DFT results

Co2PtNi2, (001) film, about 8 Å thick ({110} on the underlying tetragonal axes), with Fe for the outermost Co; GGA-PBEsol; magnetic moment: 1.34 μB per atom
CrFe<sub>2</sub>Rh<sub>3</sub>(010) surface (No. 65), film thickness 11.2 Å; GGA-PBEsol (remark: doubtful); magnetic moment: 1.11 μB per atom
ZrTiSn, (001)-oriented film, around 8 Å in thickness, indices relative to the ordered structure's axes, outermost Sn exchanged for Ga; WC; magnetic moment: 0.36 μB per atom
FePd2O6 (P-31m), sheet, 1 layer; v2-sregTM; magnetic moment: 0.22 μB per atom
RhCo<sub>6</sub>Ni (No. 123); r²SCAN; magnetic moment: 1.60 μB per atom
TiHf2NbO8 (Cmmm); GGA-PBEsol; magnetic moment: 0.07 μB per atom
CdVO<sub>3</sub> (No. 62); r²SCAN; magnetic moment: 0.20 μB per atom; vs observed: net moment 0.2 μB/atom (roughly, at 2 K, by SQUID magnetometry, on a polycrystal)
CoPt<sub>3</sub>Cu<sub>4</sub> (No. 2); HISS; magnetic moment: 0.30 μB per atom
TiRuCoGe(110) surface (No. 216), film thickness 4.2 Å; GGA-PBEsol; magnetic moment: 0.00 μB per atom
NiAlS<sub>2</sub>(110) surface (No. 122), film thickness 3.7 Å; mBEEF; magnetic moment: 0.25 μB per atom
rock-salt neodymium phosphide(001) surface, film thickness 11.5 Å; r²SCAN (remark: doubtful: the cell isn't fully relaxed); magnetic moment: 1.50 μB per atom
Pt<sub>4</sub>Ni(110) surface (No. 87), film thickness 8.6 Å; LDA; magnetic moment: 0.24 μB per atom
HfCrFeAl (F-43m), (110) surface, 6.5 Å film; LDA; magnetic moment: 0.86 μB per atom
PdPt<sub>5</sub>CoAl<sub>2</sub> (No. 42); r²SCAN; magnetic moment: 0.28 μB per atom
Mn2Si2Y (I4/mmm, tetragonal); r²SCAN; magnetic moment: 0.81 μB per atom
α-Sr<sub>2</sub>VO<sub>4</sub>(001) surface, film thickness 18.9 Å; r²SCAN; magnetic moment: 0.14 μB per atom